compound & symmetry & case & functional & remark & atomic volume [Å³ per atom] & expt. \\
\hline
ZnGa$_{2}$SnN$_{4}$ & Pm & - & PET-OMAD-S (machine-learned potential) & - & 12.4 & - \\
Mn4Ru8SbAs3 & Pm-3m & -2.25% uniaxial strain along [001] & PET-OMat-S (machine-learned potential) & - & 14.0 & - \\
ZrSnSe$_{4}$ & P2/m & - & rev-vdW-DF2 & - & 25.9 & - \\
Ge$_{4}$SSe$_{3}$ & Pm & [010] axis strained uniaxially by +2% & DFT (LDA) & doubtful: it relaxed to a cell whose proportions differ from the given one's by over 8% & 21.7 & - \\
K$_{2}$O & R$\bar{3}$m & - & HISS+SOC & - & 26.8 & K2O (Fm-3m): volume = 22.22 Å³/atom (diffraction) \\
PdZnIn$_{4}$ & P4/mmm & - & DFT-r2SCAN & - & 22.4 & - \\
Ag7Zn3 & C2/m & -3% biaxial strain in the (001) plane & DFT-HSE06 & - & 16.5 & - \\
CS$_{2}$ & P4$_{2}$/mnm & - & HSE06+D3 & - & 31.0 & - \\
Cd$_{2}$HgZnS$_{4}$ & R3m & - & DFT-HSE06 & - & 24.2 & - \\
Ga$_{5}$N$_{2}$P$_{3}$ & R3m & - & DFT-r2SCAN & - & 16.6 & - \\
Pd$_{7}$PbP$_{2}$ & I4/mmm & - & DFT-r2SCAN & - & 15.9 & - \\
V$_{4}$S$_{6}$TeSe & P1 & - & rev-vdW-DF2 & - & 18.2 & - \\
ScCrC2 & P4/nmm & - & DFT-r2SCAN & - & 10.4 & - \\
SrAuSn$_{2}$Ge & I4mm & - & DFT-PBEsol & - & 24.9 & - \\
D019 WCo3 & P63/mmc & -0.8% biaxial strain in the (10-10) plane & DFT-r2SCAN & doubtful & 11.2 & unstrained WCo3 (P63/mmc): volume = 11.69 Å³/atom (diffraction) \\
IrGe & Pnma & - & MACE-MPA-0 (machine-learned potential) & - & 15.9 & volume = 15.37 Å³/atom (diffraction) \\
CoPdSn2 & P-3m1 & - & DFT-PBEsol & - & 18.0 & - \\
Ta3W2Mo3 & Pmmm & -1% biaxial strain in the (001) plane & DFT-r2SCAN & - & 16.3 & - \\
SrAgTeI & P4/nmm & - & PET-OMat-S (machine-learned potential) & - & 32.7 & - \\
In$_{2}$GaPBi$_{2}$ & I$\bar{4}$m2 & - & DFT (LDA) & - & 30.4 & - \\
AgAuCdSiSe$_{4}$ & I$\bar{4}$ & - & DFT-PBEsol & - & 24.9 & - \\
CoNi$_{6}$Sb & P4/mmm & (110) in-plane biaxial strain of +0.5% & PET-OMat-S (machine-learned potential) & - & 12.0 & - \\
Lu2Ge2O5 & P-3m1 & - & r2SCAN+rVV10 & - & 13.9 & - \\
tetragonal Ba2FePbS6 & P4/mmm & - & DFT-r2SCAN & - & 25.0 & - \\
2H-TaSe2 & P63/mmc & -1.2% uniaxial strain along [1-100] & HSE06+D3(BJ) & - & 20.5 & unstrained TaSe2 (P63/mmc): volume = 21.58 Å³/atom (diffraction) \\
Ga$_{4}$Al$_{3}$Sb$_{3}$As$_{4}$ & Imm2 & - & DFT-PBEsol & - & 25.3 & - \\
SnGeS$_{2}$Se$_{2}$ & Cm & (100) in-plane biaxial strain of -1% & PET-MAD-S 1.6+D3(BJ) (machine-learned potential) & - & 22.5 & - \\
Hf$_{3}$TiCr$_{2}$Si$_{4}$ & Amm2 & - & PET-MAD-S 1.6 (machine-learned potential) & - & 15.5 & - \\
Ti$_{3}$Cu$_{4}$ & I4/mmm & [001] axis strained uniaxially by -1.6% & SevenNet-l3i5 (machine-learned potential) & - & 14.0 & unstrained Ti3Cu4 (I4/mmm): volume = 13.86 Å³/atom (diffraction) \\
CoAg & R$\bar{3}$m & (0001) in-plane biaxial strain of -0.8% & EAM (force field) & - & 14.2 & - \\
Ba$_{3}$SrZn$_{3}$Cl$_{14}$ & P31m & - & DFT-PBEsol & - & 24.9 & - \\
Ti$_{4}$O$_{5}$ & I4/m & (100) in-plane biaxial strain of +1% & PET-OMat-S (machine-learned potential) & - & 10.3 & - \\